[HSE] CdZn3TeS3 (Amm2, No. 38): computed energy gap = 1.03 eV
[r2SCAN+rVV10] AlB2-type niobium diboride (P6/mmm, No. 191): volume per atom = 9.2 Å^3/atom
[WC] ScTa3Nb4 (P4/mmm, No. 123) (remark: doubtful: it includes the strain energy of another functional's geometry): E_f = 0.08 eV/atom
[AM05] Sc2In2AlN5 (R-3m, No. 166): volume per atom = 11.2 Å^3/atom
[MN15-L] V2Al3 (C2/m), -2% uniaxial strain along [001]: N(E) within ~0.2 eV of E_F = 0.332 states/eV per atom
[DFT-LDA] BVO4 (I41/amd, No. 141): computed energy gap = 1.21 eV
[GGA-PBEsol] Hf4AgCu (P4/mmm, No. 123): C33 = 167.2 GPa, C44 = 76.53 GPa, direction-averaged Drude plasma frequency = 3.219 eV, Drude ħω_p (ab-plane component) = 3.357 eV, intraband plasma frequency ω_p (E ∥ c) = 2.923 eV, directionally averaged resistivity–mean free path product = 19.35 10⁻¹⁶ Ω m²
[r²SCAN] CsLaMo2O8 (P-3m1, No. 164): E_f = -2.60 eV/atom
[GGA-PBEsol] zirconium(III) nitride (ZrN) (P-62m, No. 189), +2.4% biaxial strain in the (0001) plane: lowest optical-branch frequency at the BZ center (negative for an imaginary mode) = 131.8 cm^-1
[HSE] ordered In0.2Al0.8N (Imm2, No. 44) (remark: doubtful: it includes the strain energy of another functional's geometry): E_f = -1.13 eV/atom
[r²SCAN] YNi3Cu2 (P6/mmm, No. 191), +1.5% biaxial strain in the (0001) plane: lowest optical-branch frequency at the BZ center (negative for an imaginary mode) = 63.64 cm^-1
[DD-PBE0] Ca4ClF7 (Pm): computed energy gap = 9.94 eV
[PBEsol+D3(BJ)] NaTlS (P3m1): lowest optical-branch frequency at the BZ center (negative for an imaginary mode) = 122.4 cm^-1
[r2SCAN+SOC] TiPtGa (P63/mmc, No. 194): N(E) within ~0.2 eV of E_F = 0.564 states/eV per atom
[HSE06+D3(BJ)] Bi2N (R-3m, No. 166): E_f = 0.75 eV/atom
[r²SCAN] Ir2SbAsSe2 (P21, No. 4), -0.75% uniaxial strain along [001] (remark: without LO-TO splitting): highest-frequency Γ mode without LO–TO splitting = 263 cm^-1
[mBEEF] elemental ruthenium (Ru) (Fm-3m, No. 225): volume per atom = 13.3 Å^3/atom [expt.: Ru (P63/mmc): volume = 13.55 Å³/atom (diffraction)]
[SevenNet-0 (machine-learned potential)] Cd2BiSbO6 (R-3, No. 148): volume per atom = 14.3 Å^3/atom
[r²SCAN] Zr3TiIn2C2 (P3m1, No. 156): phonon-limited basal-plane resistivity at 300 K = 10.92 μΩ·cm, phonon-limited resistivity along the c axis at 300 K = 68.67 μΩ·cm, electronic mean free path at T = 300 K = 14.23 nm
[r²SCAN] Ca2RuIrGaSi (Pmm2, No. 25): E_f = -0.71 eV/atom
[HSE] Sc5BN6 (P2/m, No. 10): electron band mass = 0.27 m_e
[GGA-PBEsol] Pb3Hg3SeTe5 (Pmm2, No. 25) (remark: doubtful): mean electronic dielectric constant ε_∞ = 12.57, orientationally averaged refractive index in the long-wavelength limit = 3.545
[DFT-LDA] In3AlAs3Sb (R3m, No. 160): volume per atom = 27.8 Å^3/atom
[EAM (force field)] TiFe2Co2Au (Imm2, No. 44): volume per atom = 13.2 Å^3/atom